Calculated properties

| Crystal | Symmetry | Case | Functional | Remark | Result | experimental value |
|---|---|---|---|---|---|---|
| tetragonal K2MgGeSe4 | I-42m, #121 | - | r²SCAN | - | mean high-frequency relative permittivity 4.681; n_avg (long-wavelength limit, mean over directions) 2.164; birefringence n_∥ − n_⊥ relative to the optic axis 0.163 | - |
| monoclinic Y2TeSeF2 | C2/m, #12 | - | PET-MAD-S 1.6 (machine-learned potential) | - | incompressibility 67 GPa | - |
| FeB | Cmcm | -1.2% biaxial strain in the (001) plane | r²SCAN | - | a 2.871 Å; cell parameter along the b axis 7.503 Å; lattice parameter c 2.943 Å; volumetric mass density 6.984 g/cm^3; mean nearest-neighbour (NN) spacing 1.960 Å; shortest Fe–neighbor distance in the first coordination shell 2.140 Å | FeB (Cmcm): a = 2.951, b = 7.564, c = 2.953 Å (powder, X-ray diffraction, on the paper's own axes); unstrained FeB (Pnma): density 6.75 g/cm³ |
| orthorhombic GaAl2BAs4 | Amm2, #38 | - | r²SCAN | - | volumetric mass density 4.396 g/cm^3; mean nearest-neighbour (NN) spacing 2.280 Å; a 3.852 Å; cell parameter along the b axis 7.722 Å; lattice parameter c 11.03 Å; mean first-shell distance at the As site 2.335 Å | - |
| tetragonal AgInI4 | I-4, #82 | - | GGA-PBEsol | - | electron effective mass 0.36 m₀ | - |
| orthorhombic GaAlAsSb | Pmc21, #26 | under biaxial strain of +0.5% in the (100) plane | PET-MAD-S 1.6+D3(BJ) (machine-learned potential) | without LO-TO splitting | highest-frequency Γ mode without LO–TO splitting 357 cm⁻¹ | - |
| tetragonal ordered Sc0.5Al0.5N | P-4m2, #115 | pressure: 4.5 GPa | SCAN | - | V/N 12.0 Å3/atom | - |
| ScSb3Se4TeS | Pm | - | HSE06+D3(BJ) | - | V/N 25.3 Å3/atom | - |
| hexagonal MoVS2Se2 | P-6m2, #187 | - | rVV10 | - | V/N 19.5 Å3/atom | - |
| orthorhombic Si2CSn | Fmm2, #42 | under biaxial strain of -3% in the (010) plane | PET-OMAD-S (machine-learned potential) | - | lowest ω_opt(Γ) (< 0 if imaginary) 137.1 cm⁻¹ | - |
| tetragonal AgCuIn2S4 | I-42m, #121 | - | HSE | - | E_form -0.59 eV atom⁻¹ | - |
| cubic MgTiAuCu | F-43m, #216 | - | EAM (force field) | - | incompressibility 121 GPa | - |
| rhombohedral Ta2NbWSe6 | R3, #146 | - | HSE | - | calculated bandgap energy 0.00 eV | - |
| tetragonal CsRbInGaO4 | I-4, #82 | - | r²SCAN+D4 | - | E_form -1.85 eV atom⁻¹ | - |
| monoclinic silicon | C2/m, #12 | under biaxial strain of +3% in the (001) plane | r²SCAN | - | V/N 21.8 Å3/atom | unstrained Si (Fd-3m): volume 20.02 Å³/atom (diffraction) |
| monoclinic TiZn5 | P2/m, #10 | - | HISS | - | electronic DOS in a window of about ±0.4 eV centered on the Fermi energy 0.367 states/eV per atom | - |
| AuCd | P4/mmm | - | GGA-PBEsol | - | resistivity–mean free path product in the basal plane 9.154 10⁻¹⁶ Ω m²; ρλ along the c-axis 9.030 10⁻¹⁶ Ω m² | - |
| rhombohedral NiGaSb | R-3m, #166 | - | HSE | - | electronic DOS in a window of about ±0.2 eV centered on the Fermi energy 0.325 states/eV per atom | - |
| monoclinic Te4Sb3AsCl4 | Cm, #8 | under biaxial strain of -2% in the (001) plane | rVV10 | - | E_strained − E_unstrained 3.177 meV atom⁻¹; mean in-plane normal stress in the tension-positive convention -0.808 GPa | - |
| orthorhombic HfTiPd2W2 | Imm2, #44 | - | GGA-PBEsol | without LO-TO splitting | highest-frequency Γ mode without LO–TO splitting 298 cm⁻¹ | - |
| trigonal Sn4Zn2S3Se3 | P3m1, #156 | - | r²SCAN | - | calculated lowest direct bandgap 0.804 eV | - |
| monoclinic LiCd2InTe3Se | Cm, #8 | - | GGA-PBEsol | - | incompressibility 34 GPa | - |
| rhombohedral ordered Mg0.2Zn0.8O | R-3m, #166 | - | optB86b-vdW+U | - | calculated bandgap energy 2.34 eV | Mg0.2Zn0.8O (alloy, wurtzite, P63mc): optical gap 3.75 eV (film, 300 K, nominal composition, Mg fraction 0.1725 by EDX, Tauc plot of absorption) |
| monoclinic InAlGa2TeSe3 | Cm, #8 | under biaxial strain of +0.8% in the (100) plane | B1WC | - | calculated lowest direct bandgap 1.287 eV | - |
| rhombohedral SrAg6F8 | R-3, #148 | uniaxial strain ∥ [1-100]: +3%, transverse dimensions constant | GGA-PBEsol | doubtful | mean high-frequency relative permittivity 4.065; n_avg (long-wavelength limit, mean over directions) 2.016 | - |
| orthorhombic PdSbAs | Pmn21, #31 | - | r²SCAN | without LO-TO splitting | highest-frequency Γ mode without LO–TO splitting 224 cm⁻¹ | - |
| trigonal MgPb3Sn2S6 | P3m1, #156 | - | GGA-PBEsol | - | lowest ω_opt(Γ) (< 0 if imaginary) 31.72 cm⁻¹ | - |
| orthorhombic titanium trisulfide | Cmcm, #63 | under biaxial strain of -0.75% in the (010) plane | rVV10 | - | E_strained − E_unstrained 1.018 meV atom⁻¹; mean in-plane normal stress in the tension-positive convention -1.142 GPa | - |
| MoSiC2 | P63mc | - | GGA-PBEsol | - | incompressibility 224 GPa | - |
| tetragonal YGaN2 | P-4m2, #115 | under uniaxial strain of +0.5% in the [100] direction | CAM-B3LYP | - | calculated lowest direct bandgap 5.847 eV | - |
| rhombohedral ScGaO3 | R-3c, #167 | - | HISS | - | lowest ω_opt(Γ) (< 0 if imaginary) -253.9 cm⁻¹ | - |
| tetragonal LiAgMoO4 | I-4, #82 | - | SevenNet-0 (machine-learned potential) | - | elastic stiffness coefficient c44 10.88 GPa; ν_VRH 0.382; polycrystalline P-wave velocity 3.377 km s⁻¹; aggregate shear-wave velocity V_S 1.478 km s⁻¹; Debye temperature (elastic) 194.7 K | - |